DFT results

formula  symmetry  method  remark  enthalpy of formation [eV/atom]  observed
Zr$_{2}$NbMn$_{2}$  #71  PET-OMat-S (machine-learned potential)  -  -0.1  -
Hf2WTiO8  C222  LAK  doubtful: it includes the strain energy of another functional's geometry  -3.3  -
Li$_{4}$FeN$_{2}$  #71  DFT-PBEsol  -  -0.3  -
Ba$_{2}$Pt$_{2}$Pd$_{2}$Sb$_{3}$  #119  DFT-HSE06  -  -0.9  -
Rb$_{2}$Ag$_{6}$SnGe  #160  DFT-r2SCAN  -  0.0  -
IrGe  #62  vdW-DF-cx  doubtful: it includes the strain energy of another functional's geometry  -0.2  formation enthalpy = -66.2 kJ/mol (by direct synthesis calorimetry)
ScTiNO$_{2}$  #74  DFT-r2SCAN  -  -2.8  -
K$_{4}$Mg$_{2}$SnSi  #38  DFT-PBEsol  -  -0.1  -